Computed values

formula & space group & system & method & result & experiment \\
\hline
LiSbO3 & R3c & - & HSE06 & theoretical band gap 3.8 eV & - \\
monoclinic MoTeSe & Pm, no. 6 & - & G0W0 with spin-orbit coupling & theoretical band gap 1.2 eV & - \\
trigonal Nb₃F₈ & P3̄m1, no. 164 & - & r2SCAN+rVV10 & formation energy -2.9 eV/atom & - \\
tetragonal WMo₂O₆ & P4₂/mnm, no. 136 & - & r2SCAN+U & theoretical Kane energy of the transition across the least direct gap 0.00 eV; theoretical height of the onset of absorption above the band gap 0.43 eV; birefringence at 589 nm 0.106; refractive index at 589 nm 3.38 & - \\
monoclinic Ni₅CoS₄ & C2, no. 5 & - & PBEsol & formation energy -0.4 eV/atom & - \\
orthorhombic Li₂NiAl₄ & Cmcm, no. 63 & - & r2SCAN & bulk modulus 71 GPa & - \\
MgTe & F-43m & - & r2SCAN & density 3.73 g/cm³; energy above competing phases -525 meV/atom; cohesive energy 3.05 eV/atom & MgTe (phase not stated): cohesive energy 132 kcal/mol (four-coordinate structure); MgTe (wurtzite, P63mc): density 3.85 g/cm³ \\
(100)-oriented monoclinic Ta₃Mo₃N₄ surface & Cm, no. 8 & - & r2SCAN & surface energy 1.4 J/m2 & - \\
K2CuV2O7 & P-421m & - & r2SCAN+rVV10 & volume 16 Å³/atom & - \\
orthorhombic RaBa & Cmcm, no. 63 & - & r2SCAN & largest atomic moment 0.13 μB; magnetisation 0.00 T; size of the spin polarisation at Fermi level 0.00 % & - \\
Ta5Ru3 & Im-3m & - & r2SCAN & volume 16 Å³/atom & - \\
(112)-oriented tetragonal Ta₃Mo₄Re₂Fe surface & P4/mmm, no. 123 & - & r2SCAN & work function 4.2 eV & - \\
Ba2Si5N8 & Pmn21 & - & HSE06 & theoretical least direct gap 4.13 eV; theoretical band gap with spin-orbit coupling 4.13 eV & band gap 4.43 eV (orthorhombic, powder, diffuse reflection spectroscopy), optical gap 3.98 eV (approximate) \\
hexagonal ScIn₅Se₃S₆ & P6₃cm, no. 185 & - & r2SCAN+rVV10, without spin-orbit coupling, averaged at 300 K, over all directions & mean hole mass 0.91 mₑ & - \\
tetragonal Fe₄AlSi₃ & P4/mmm, no. 123 & - & r2SCAN & bulk modulus 255 GPa & - \\
orthorhombic Na₂NiTe₂ & Immm, no. 71 & no spin & r2SCAN+rVV10 & density 4.68 g/cm³; cohesive energy 3.07 eV/atom & - \\